First-principles data

Calculations on tetragonal BiMg2Li2As (space group P4mm, no. 99) (1/1 superlattice) with LDA (remark: doubtful: it includes the strain energy of another functional's geometry) yield a ΔEf of -0.5 eV atom⁻¹. With Stillinger-Weber (force field), we obtain for orthorhombic Zn2HgCdSe2Te2 (space group Pmm2, no. 25) (1/1 superlattice) an arithmetic mean of the Voigt and Reuss shear moduli of 23.04 GPa and an isotropic Young's modulus in the Voigt–Reuss–Hill (VRH) scheme of 60.71 GPa. Calculations on monoclinic ordered Ga0.5Al0.5As (space group Cm, no. 8) with HSE06@PBE yield a theoretical E_gap of 2.0 eV. Calculations on a two-dimensional (2D) nanosheet of CoO2 (bilayer, one layer rotated by 180°, O directly above O) with LDA+U yield a largest local spin magnetic moment μ_spin of 1.074 Bohr magnetons and a binding energy per unit area between the two layers of 0.077 J/m^2. Calculations on AgAlSeS (space group I212121) (1 + 1 superlattice) with PBEsol yield a mass density of 4.584 g cm⁻³, a mean nearest-neighbour distance of 2.361 Å, a cell length a of 5.683 Å, a b-axis lattice constant of 5.841 Å, a cell length c of 10.73 Å and a mean separation ⟨d⟩ between selenium and its 4 closest neighbors of 2.506 Å. Calculations on trigonal HgCd3Se2Te2 (space group P3m1, no. 156) with PBEsol yield a volume per atom of 31 Å³ per atom. With LDA, we obtain for a two-dimensional (2D) nanosheet of GeC (two monolayers in the same orientation, carbon above carbon) a theoretical lowest direct band-gap energy E_dir of 1.383 eV. Calculations on a two-dimensional (2D) nanosheet of HfSTe with PBE+D3(BJ) yield an electronic DOS in a window of about ±0.2 eV centered on the Fermi energy of 0.221 states/eV per atom. With LDA, we obtain for monoclinic Al4Ni3CoSi4 (space group Cm, no. 8) (2/2 superlattice) a volume per atom of 13 Å³ per atom. With rSCAN, we obtain for a two-dimensional (2D) nanosheet of Bi2MnTe4 a total magnetic moment per atom of 0.7 μB/atom. With r²SCAN, we obtain for hexagonal CdS a cell length a of 4.167 Å, a cell length c of 6.773 Å, a mass density of 4.710 g cm⁻³, a mean nearest-neighbour distance of 2.547 Å and a mean separation ⟨d⟩ between cadmium and its 4 closest neighbors of 2.548 Å. When CdS (P63mc) is measured, a = 4.139, c = 6.719 Å (X-ray diffraction) and the density is 4.82 g/cm³ (hexagonal, 298 K). With PBE+SOC, we obtain for tetragonal WNb (space group P4/nmm, no. 129) (2/2 superlattice) an electronic DOS in a window of about ±0.4 eV centered on the Fermi energy of 0.658 states/eV per atom.